At the WC level, Zn$_{2}$SSe (space group No. 216) (remark: doubtful: it includes the strain energy of another functional's geometry) shows a formation energy of -0.73 eV per atom. At the r²SCAN level, AlCoTi$_{4}$N$_{2}$ (space group No. 187) (-3% axial strain in the [0001] direction) shows a mean transverse strain of 0.755 %. At the GFN1-xTB (tight binding) level, GeSi$_{2}$N$_{4}$ (space group No. 6) (+0.5% axial strain in the [010] direction) shows a volume of 11.8 Å³ per atom. According to PET-OMAD-S+D3(BJ) (machine-learned potential), Ga$_{2}$TeSe (space group No. 164) (under biaxial strain of +1.2% in the (0001) plane) (remark: without LO-TO splitting) has a highest zone-center phonon frequency of 291 cm⁻¹. At the GGA-PBE level, BSbO$_{4}$ (space group No. 181) shows a density of 3.650 g/cm³, a mean distance to the nearest neighbour of 1.545 Å, a lattice constant a of 5.172 Å, a lattice constant c of 11.58 Å and a shortest distance from B to another atom of 1.479 Å. At the LDA level, V2S3Se (space group P3m1) shows a net magnetic moment of 0.16 μB per atom. At the GGA-PBEsol level, 2H delafossite AlAgO$_{2}$ (under biaxial strain of +1.5% in the (0001) plane, other dimensions fixed) shows a static dielectric constant of 10.6. At the PET-OMAD-S (machine-learned potential) level, NbNO (space group No. 109) (at a pressure of 8 GPa) shows a volume of 12.5 Å³ per atom. In the lab, NbNO (P21/c) at ambient pressure shows a volume of 10.65 Å³/atom (diffraction).